Calculations on neutral V_Ge (site 3 of 3) in orthorhombic SnGe3Si6 [Imm2] (30-atom supercell, referenced to the pure elements) with vdW-DF2 (remark: doubtful: it includes the strain energy of another functional's geometry) yield a ΔEf of -0.17 eV.
With DFT-HSE06, we obtain for tetragonal NaH3ZnO3 (110) [P42bc] (7.6 Å thick film) a separation of the film's two opposite outermost atomic planes of 8.007 Å and a minimum atomic pair distance r_min of 0.955 Å.
Calculations on Sc substituting for Ta in TaSi2 [P3212] (1 in 9) with DFT-HSE06 yield a mean density of states in a window of roughly ±0.4 eV centred on EF of 0.218 states/eV per atom.
With DFT-r2SCAN, we obtain for Mn_Co (site 3 of 3) in orthorhombic Co5CuAl6 [Cmmm] (x_Mn = 5%) a mean density of states in a window of roughly ±0.4 eV centred on EF of 0.400 states/eV per atom, a spin polarization ratio near the Fermi energy of 17.82 % and a maximum local spin moment of 2.896 Bohr magnetons.
Calculations on the (11-20) surface of Hf2CSe [R3m] (5.1 Å film) with DFT-PBEsol yield a specific surface energy of 2.30 J/m2.
With DFT-HSE06, we obtain for orthorhombic BaAuIn3 [Fmm2] a calculated band gap of 0.00 eV.
With DFT (LDA), we obtain for monoclinic Mg2Cd4S2TeSe3 [C2] an energy of mixing ΔE_mix (reference states: MgCd2SSe2 and MgCd2STe2, both in space group Immm) of 7.372 meV per atom.
With vdW-DF-cx, we obtain for V substituting for Cd in CdCN2 [R-3m] (12.5% V) a calculated ε(lowest unoccupied) − ε(highest occupied) of 0.492 eV.
With DFT-PBEsol, we obtain for monoclinic Pt9Ge5As [Pm] (two dopants in close proximity) (remark: doubtful) a binding energy Eb of the defect pair (negative for attraction) of 0.054 eV.
With DFT-PBEsol, we obtain for the (101) surface of LaPd4Sn2 [I4/mcm] (8.8 Å film) a mean density of states in a window of roughly ±0.2 eV centred on EF of 0.557 states/eV per atom.
With DFT (LDA), we obtain for triclinic TaNbW4 [P-1] an E_form of -0.09 eV per atom.
Calculations on Sn2ZnO3 [Pmn21] with HSE06+D3(BJ) yield an electron effective mass m* of 0.43 m₀.
Calculations on Ti_Ru (site 2 of 2) in 6H-BaRuO3 [P63/mmc] (sublattice concentration 1/6) with DFT-HSE06 (remark: doubtful: the cells may be in different spin or electronic states, so their differences needn't come from the stated change) yield a substitution energy of -9.79 eV.
Calculations on Rh_W in D019 WIr3 (sublattice concentration 1/6) with DFT-r2SCAN yield a mean density of states in a window of roughly ±0.4 eV centred on EF of 0.686 states/eV per atom.
With DFT-r2SCAN, we obtain for monoclinic HfTiNb2Co2Si4 [Cm] a mean interatomic distance between hafnium and its 16 nearest neighbouring atoms of 2.930 Å and a mean interatomic distance between titanium and its 16 nearest neighbouring atoms of 2.905 Å.
Calculations on Ru substituting for Sn in Sn6SiO8 [I-4m2] (1 in 12) with DFT-r2SCAN yield a calculated widest band gap in the vicinity of the Fermi level of 0.565 eV and a calculated ε(lowest unoccupied) − ε(highest occupied) of 0.565 eV.
Calculations on monoclinic FeCuPd8Pt [Cm] with LDA+SOC yield a magnetization M of 0.45 μB per atom.
Calculations on tetragonal Mn2Zr2CGe2 [I4/mmm] with HSE03 yield a calculated band gap of 0.00 eV.
With DFT-HSE06, we obtain for orthorhombic GaAl5P3As3 [Pmm2] a calculated widest band gap in the vicinity of the Fermi level of 2.022 eV and a calculated ε(lowest unoccupied) − ε(highest occupied) of 2.022 eV.
With DFT-HSE06, we obtain for Ge_O (site 2 of 3) in orthorhombic BaNb2O6 [Pbam] (sublattice concentration 1/24) a calculated widest band gap in the vicinity of the Fermi level of 2.401 eV and a calculated ε(lowest unoccupied) − ε(highest occupied) of 1.424 eV. Experimentally, undoped BaNb2O6 (C2221) has a band gap of 3.84 eV (powder, diffuse reflectance).
Calculations on Cl_S in stannite Cu2ZnSiS4 (sublattice concentration 1/16) with DFT-PBEsol yield a calculated widest band gap in the vicinity of the Fermi level of 1.032 eV and a calculated ε(lowest unoccupied) − ε(highest occupied) of 0.000 eV. As measured, undoped Cu2ZnSiS4 (α, orthorhombic) has a band gap of 3.04 eV.
Calculations on neutral V_Sr in tetragonal Sr2Pd4Ge3Si [P-4m2] (30-atom supercell, referenced to the pure elements) with DFT-PBEsol yield a ΔEf of 3.77 eV.
Calculations on K_Sr (next to 5 F and 4 O) in tetragonal Sr2MnO3F [P4/nmm] (x_K = 25%) with DFT-HSE06 (remark: not the ground state) yield a mean density of states in a window of roughly ±0.4 eV centred on EF of 0.047 states/eV per atom, a spin polarization ratio near the Fermi energy of 100 %, a total magnetic moment per cell of 7 Bohr magnetons and a maximum local spin moment of 3.190 Bohr magnetons.
With DFT-r2SCAN, we obtain for the (010) surface of LaRu2AlO6 [Pmn21] (11.1 Å film) a work function Φ of 3.38 eV.